## Y3InN4 (R-3m)
PBE results
remark: without LO-TO splitting
ω_max(Γ): 553 cm^-1

## rock salt InN (#225), at the lattice parameters of HfN
SevenNet-0 (machine-learned potential) results
remark: without LO-TO splitting
ω_max(Γ): 375 cm^-1
measured: InN (F-43m): highest zone-centre phonon 457 cm⁻¹ (film, Raman scattering)

## NaLiSe (#216)
PBE results
remark: without LO-TO splitting
ω_max(Γ): 235 cm^-1

## rock salt NaCl (#225)
PBEsol results
remark: without LO-TO splitting
ω_max(Γ): 167 cm^-1
measured: NaCl (Fm-3m): highest zone-centre phonon 164 cm⁻¹ (film, far-infrared transmission)